AgCNO (space group Pnnm, #58) was studied in r²SCAN, where its hole mass (harmonic mean over directions) equals 1.709 m_e and its median energy of the optical transitions equals 8.193 eV.
W₃S₂Se₂Te₂ (space group P3m1, #156) was studied in TASK, where its hole mass (harmonic mean over directions) equals 1.099 m_e.
Within LMBJ, BeGePSb (space group Cc, #9) is found to have a hole mass (harmonic mean over directions) of 0.209 m_e.
MgB₂O₄ (space group I4/m, #87) was studied in PBEsol (remark: doubtful), where its hole mass (harmonic mean over directions) equals 4.788 m_e.
Within TM, ZnCa₂O₃ (space group Immm, #71) (remark: doubtful) is found to have a hole mass (harmonic mean over directions) of 1.422 m_e.
Within rVV10, C18H18Br2N2O2 (space group P-1) (at 2 GPa) is found to have a hole mass (harmonic mean over directions) of 1.918 m_e.
Within LDA, CdNa₂Br₄ (space group Cmmm, #65) (-2.25% [001] uniaxial strain) (remark: doubtful) is found to have a hole mass (harmonic mean over directions) of 1.457 m_e.
MnCuO₂ (space group P1̄, #2) ((001)-plane biaxial strain: -1%) was studied in r²SCAN, where its hole mass (harmonic mean over directions) equals 2.047 m_e, its largest spin moment on one atom equals 3.685 μB, its energy relative to the unstrained cell equals 1.815 meV/atom and its mean in-plane stress, positive in tension equals -2.104 GPa. In the lab, unstrained MnCuO2 (triclinic, magnetically ordered, P-1) shows an ordered moment of 3.05 μB (powder, for Mn, earlier neutron diffraction).
Within r2SCAN+D3(BJ), Sr₂SI₂ (space group R3̄m, #166) is found to have a hole mass (harmonic mean over directions) of 0.710 m_e, a shear modulus (Hill average) of 10.88 GPa, a Young's modulus (Hill average) of 27.35 GPa, an elastic constant C11 of 45.75 GPa and an elastic constant C12 of 11.83 GPa.
COTe (space group R3m) (at 2 GPa) was studied in r²SCAN, where its hole mass (harmonic mean over directions) equals 1.232 m_e.
Within r2SCAN+rVV10, C5H4F2OS2 (space group C2/c) (+1.5% biaxial strain in the (100) plane) (remark: doubtful) is found to have a hole mass (harmonic mean over directions) of 3.469 m_e.
Within PBEsol, ScAl₃O₆ (space group R3̄, #148) (remark: doubtful) is found to have a hole mass (harmonic mean over directions) of 4.073 m_e.
Within PBEsol, Al₂Sc₂Li₄Se₃S₅ (space group P1, #1) is found to have a hole mass (harmonic mean over directions) of 1.612 m_e.
Within PBEsol, VSn₂In₃Ca₃O₁₄ (space group P321, #150) is found to have a hole mass (harmonic mean over directions) of 4.357 m_e.
ZnCdMg₂O₄ (space group P3m1, #156) ((0001)-plane biaxial strain: +1.2%) was studied in rSCAN, where its hole mass (harmonic mean over directions) equals 1.088 m_e.
Within TASK, B₄SbAsP₂ (space group Pm, #6) ([010]–[001] shear strain: +4.5%) is found to have a hole mass (harmonic mean over directions) of 0.280 m_e.